When hexagonal Ti3CoNi2Ga3 (P-6, No. 174) is calculated with r2SCAN, the bulk modulus K is 162 GPa.
We ran HSE06 on rhombohedral Th3As4 (R-3m, No. 166) and found that its theoretical lowest direct bandgap is 0.30 eV. Experiment gives Th3As4 (I-43d) a band gap of 0.43 eV (experimental value quoted from the Gmelin handbook).
When a (101)-oriented monoclinic RhTi2Te4 surface (C2/m, No. 12) (slab: large) is calculated with learned potential, on a structure that it relaxed and DFT didn't, the hydrogen adsorption energy predicted by a machine-learning interatomic potential on a structure optimised by the potential rather than by DFT is 0.42 eV, the adsorption energy of OH predicted by a machine-learned interatomic potential on its own optimized structure, with no DFT optimization is -0.77 eV and the MLIP-predicted ΔE_H* − ΔE_OH* on a structure relaxed with the MLIP only is 1.18 eV.
When interstitial O in Cs11Sb3O13 (P1) is calculated with r2SCAN, the binding energy for single-O insertion is 1.34 eV, the change in cell volume induced by one extra oxygen atom is -9.7 Å³ and the change in the cell's net magnetic moment due to a single oxygen interstitial is 0.00 Bohr magnetons.
We ran r2SCAN+rVV10 on tetragonal Mg31HgSe31 (P4mm, No. 99) and found that its magnetization M is 0.0 μB per atom.
When OsPd11Au4Sn16 (P-3m1) is calculated with r2SCAN, the shear modulus μ is 30 GPa and the Young's modulus is 83 GPa.
When a (001)-oriented orthorhombic HgV2O6 surface (Pbca, No. 61) is calculated with r2SCAN+rVV10, the ionisation energy is 7.9 eV.
When monoclinic InAs3O9 (Cc, No. 9) is calculated with HSE06, the theoretical lowest direct bandgap is 4.54 eV and the theoretical E_gap with SO coupling is 4.54 eV.